{"compound": "Cu2ZnIn2Se5", "space_group": "Cm", "method": "hybrid DFT (HSE06)", "computed Eg [eV]": 0.75}
{"compound": "SrCaAuSb", "space_group": "F-43m", "system": "+0.75% uniaxial strain along [100]", "method": "GW (G₀W₀@HSE06)", "computed Eg [eV]": 0.71}
{"compound": "ordered CuS0.25Se0.25Te0.5", "space_group": "P3m1, No. 156", "system": "under biaxial strain of +2% in the (10-10) plane", "method": "DFT (PBEsol)", "computed Eg [eV]": 0.00}
{"compound": "AlGa2PAs2", "space_group": "I-4m2", "system": "+3% uniaxial strain along [100], other dimensions held", "method": "DFT (r2SCAN)", "computed Eg [eV]": 1.48}
{"compound": "Fe2P-type Pt2Ge", "space_group": "P-62m, No. 189", "method": "AM05", "computed Eg [eV]": 0.00}
{"compound": "Ga3PtTa2", "space_group": "R-3m, No. 166", "method": "hybrid DFT (HSE06)", "computed Eg [eV]": 0.00}
{"compound": "InNaRb2I4", "space_group": "P2/m, No. 10", "system": "+1.5% biaxial strain in (100), no Poisson relaxation", "method": "hybrid DFT (HSE06)", "computed Eg [eV]": 3.52}
{"compound": "CaPt3B2", "space_group": "P6/mmm", "method": "WC", "computed Eg [eV]": 0.00}
{"compound": "CuAg2PS4", "space_group": "I-4, No. 82", "method": "hybrid DFT (HSE06)", "computed Eg [eV]": 2.34}
{"compound": "ZnH4O2BrCl", "space_group": "Cm, No. 8", "method": "hybrid DFT (HSE06)", "computed Eg [eV]": 4.76}
{"compound": "AgSr2Br5", "space_group": "C2/c", "method": "hybrid DFT (HSE06)", "computed Eg [eV]": 3.53}
{"compound": "SnCaNa2Br6", "space_group": "R3, No. 146", "method": "revM11", "computed Eg [eV]": 8.72}
{"compound": "ordered Ba0.5Sr0.5CaSi0.75Ge0.25", "space_group": "I4mm, No. 107", "method": "r²SCAN+SOC", "computed Eg [eV]": 0.47}
{"compound": "wolframite nickel(II) tungstate", "system": "under biaxial strain of -2% in the (001) plane", "measured": "unstrained NiWO4 (monoclinic wolframite, P2/c): band gap = 3.0 eV (powder, 300 K, optical absorption)", "method": "hybrid DFT (HSE06)", "remark": "not the ground state", "computed Eg [eV]": 3.39}
{"compound": "AgAuGa2Se4", "space_group": "P2/m", "method": "DFT (PBEsol)", "computed Eg [eV]": 1.82}
{"compound": "Mn5Si", "space_group": "Cmmm", "system": "at 6 GPa", "method": "AM05", "computed Eg [eV]": 0.00}